Computed values

r2SCAN run on hafnium germanate (I4_1/a), sheared by +6.75% between the [100] and [001] axes finished: average distance from each atom to its closest neighbor = 1.830 Å, d_min(Hf–first shell) = 2.100 Å, distance from Hf to its farthest first-shell neighbor = 2.346 Å
PBE run on Hf4ZrC2N3 (Imm2) finished: distance from Zr to its farthest first-shell neighbor = 2.372 Å
SevenNet-0 (machine-learned potential) run on NaSb2 (Fd-3m) finished: single-crystal elastic constant C11 = 32.81 GPa, single-crystal elastic constant C12 = 35.30 GPa, single-crystal elastic constant C44 = -15.96 GPa
PET-OMAD-S (machine-learned potential) run on Sc4Se3Te3 (C2) finished: min. optical phonon freq. at Γ (imag. as negative) = 70.15 cm-1
PBE run on elpasolite dipotassium sodium aluminum hexafluoride, -0.75% (111) biaxial strain finished: m_e* = 0.54 m₀
PBE run on Fe2Co2Mn (I4mm) finished: average DOS within approximately ±0.2 eV of the Fermi level = 1.497 states/eV per atom
PBEsol run on alarsite (aluminum orthoarsenate) (remark: without LO-TO splitting) finished: maximum zone-center phonon frequency (no LO-TO splitting) = 996 cm-1
PBEsol run on Ag2BrI (R3m) finished: density = 5.576 g/cm^3, average distance from each atom to its closest neighbor = 2.703 Å, lattice parameter a = 4.471 Å, c = 21.80 Å, average Ag-site bond length (4 nearest neighbors) = 2.735 Å
PBE+D3(BJ) run on W2MoReS8 (P3m1), -2.4% axial strain in the [11-20] direction finished: V/N = 16.9 Å3/atom
PET-MAD-S 1.6 (machine-learned potential) run on La5In3 (P63/mcm) finished: min. optical phonon freq. at Γ (imag. as negative) = -32.73 cm-1
LDA run on AgNa3O2 (R-3m) finished: V/N = 18.7 Å3/atom [measured: AgNa3O2 (Ibam): volume = 14.68 Å³/atom (diffraction)]
r2SCAN run on ZrHf7Si8 (Pmmm), at 4 GPa finished: lattice parameter a = 3.840 Å, cell parameter along the b axis = 7.591 Å, c = 9.294 Å, density = 9.595 g/cm^3, average distance from each atom to its closest neighbor = 2.697 Å, d_min(Zr–first shell) = 2.710 Å
PBE0@PBE run on 4H-ZnSe (P63mc) finished: theoretical energy band gap = 3.17 eV [measured: ZnSe (cubic, F-43m): band gap = 2.67 eV (300 K)]
PBEsol run on TaW3Si8 (Pmmm), +2% (001) biaxial strain finished: average DOS within approximately ±0.4 eV of the Fermi level = 0.214 states/eV per atom, E_strained − E_unstrained = 15.80 meV per atom, avg. in-plane stress (+ = tension) = 8.944 GPa
r2SCAN run on cadmium metastannate (R32), using the ZnSnO3 cell parameters finished: hole eff. mass (directional harmonic avg.) = 1.307 m₀
PET-MAD-S 1.6 (machine-learned potential) run on InVC2 (R3m) finished: min. optical phonon freq. at Γ (imag. as negative) = 122.9 cm-1
AM05 run on WC-type niobium(III) nitride (P-6m2) finished: V/N = 10.8 Å3/atom [measured: volume = 10.44 Å³/atom (diffraction)]
MACE-MPA-0 (machine-learned potential) run on MnFeCo2Ni4 (Pmm2) (remark: without LO-TO splitting) finished: maximum zone-center phonon frequency (no LO-TO splitting) = 255 cm-1
GFN1-xTB (tight binding) run on anatase titanium(IV) oxide, uniaxial ε_[110] = +2%, ε_⊥ = 0 finished: min. optical phonon freq. at Γ (imag. as negative) = -55.71 cm-1
PBE run on TiZrO4 (Cmmm) finished: density = 4.734 g/cm^3, average distance from each atom to its closest neighbor = 2.006 Å, lattice parameter a = 6.708 Å, cell parameter along the b axis = 6.779 Å, c = 3.133 Å, average Zr-site bond length (6 nearest neighbors) = 2.100 Å [measured: TiZrO4 (orthorhombic, Pbcn): density = 5.15 g/cm³ (theoretical density from unit cell)]
PBE run on beta-Sn3N4 (P63/m) finished: min. optical phonon freq. at Γ (imag. as negative) = 54.85 cm-1
PBE run on GeSi5 (P31m) (remark: without LO-TO splitting) finished: maximum zone-center phonon frequency (no LO-TO splitting) = 488 cm-1
PBEsol run on B2Al3As4Sb (Cm) finished: V/N = 20.2 Å3/atom
EAM (force field) run on FeCoPtNi (Pmmm), -1% axial strain in the [010] direction finished: E_strained − E_unstrained = 0.229 meV per atom, uniaxial normal stress (compression negative) = -0.604 GPa
AM05 run on RuPdGe (P4/nmm), +3% (001) biaxial strain finished: average DOS within approximately ±0.2 eV of the Fermi level = 1.291 states/eV per atom, largest local spin magnetic moment μ_spin = 0.000 μB
r2SCAN run on copper(II) sulphide (Fm-3m) finished: average DOS within approximately ±0.2 eV of the Fermi level = 0.504 states/eV per atom, average v_F = 7.846 10⁵ m/s
PBE run on MgZnAs2O7 (C2) (remark: doubtful: it includes the strain energy of another functional's geometry) finished: E_form = -1.51 eV per atom
LDA run on ZrSnO4, isolated sheet finished: average distance from each atom to its closest neighbor = 2.085 Å, geometric thickness (center to center of the outermost atoms) = 1.944 Å, lattice parameter a = 3.208 Å, cell parameter along the b axis = 5.604 Å, average O-site bond length (3 nearest neighbors) = 2.094 Å
PBE+D3(BJ) run on SiSe2 (P-3m1) finished: density = 4.919 g/cm^3, average distance from each atom to its closest neighbor = 2.466 Å, lattice parameter a = 3.473 Å, c = 6.011 Å, minimum pair distance r_min around Si sites = 2.466 Å [measured: SiSe2 (phase not stated): density = 3.665 g/cm³]
HSE06 run on RbCuTiN2 (P-4m2), +3% uniaxial strain along [100] finished: theoretical energy band gap = 1.56 eV
HSE06 run on ZnPbSTe (R3m) finished: theoretical direct band gap = 0.933 eV
WC run on Fe3Pd (P-6m2) (remark: doubtful: it includes the strain energy of another functional's geometry) finished: E_form = 0.18 eV per atom